DFT results

PBEsol predicts that CuBS2 in I-42d, No. 122 has a volume per atom of 13.8 Å³ per atom. SCAN gives MgTiCu4 in F-43m, No. 216 a volume per atom of 13.2 Å³ per atom. r2SCAN+D3(BJ) predicts that alpha-tellurium(IV) oxide in P41212, No. 92 (-3% biaxial strain parallel to (110)) has a volume per atom of 13.8 Å³ per atom. Measurements on unstrained TeO2 (P41212) find a volume of 14.70 Å³/atom (diffraction). PET-OMAD-S (machine-learned potential) predicts that ScCuS2 in P-421m has a volume per atom of 17.0 Å³ per atom. Experiment gives ScCuS2 (P3m1) a volume of 18.40 Å³/atom (diffraction). SevenNet-l3i5 (machine-learned potential) predicts that Sn5SSe3Te in R3m, No. 160 (under uniaxial strain of -1.5% in the [0001] direction) has a volume per atom of 28.1 Å³ per atom. r2SCAN gives chalcostibite copper antimony disulphide in Pnma, No. 62 (+1.2% biaxial strain parallel to (100)) a volume per atom of 21.4 Å³ per atom. In experiments on unstrained CuSbS2 (Pnma), the volume is 20.69 Å³/atom (diffraction). PBEsol gives Sr4CaCdO6 in C2/m a volume per atom of 15.5 Å³ per atom. r2SCAN+D3(BJ) gives Li2CdSiS2Te2 in Fmm2, No. 42 a volume per atom of 24.6 Å³ per atom. PET-OMAD-S (machine-learned potential) gives Li6YLuP4 in C2/m, No. 12 a volume per atom of 15.4 Å³ per atom. EAM (force field) gives TiPdAl in P63/mmc, No. 194 a volume per atom of 17.0 Å³ per atom. PBEsol predicts that chalcopyrite AIS has a volume per atom of 23.8 Å³ per atom. Measurements on AgInS2 (I-42d) find a volume of 24.16 Å³/atom (diffraction). PBEsol predicts that TiRh2Ni in P4/mmm has a volume per atom of 12.9 Å³ per atom. PET-OMat-S (machine-learned potential) gives HfMo3Zr2C2N4 in Amm2, No. 38 a volume per atom of 11.3 Å³ per atom. HSE06 predicts that LaPtAl4Ge2 in R-3m, No. 166 has a volume per atom of 20.4 Å³ per atom. PET-OMat-S (machine-learned potential) gives MgAlIn2 in F222, No. 22 a volume per atom of 22.8 Å³ per atom. PBEsol gives BeZnGe2N4 in I-4, No. 82 a volume per atom of 10.2 Å³ per atom.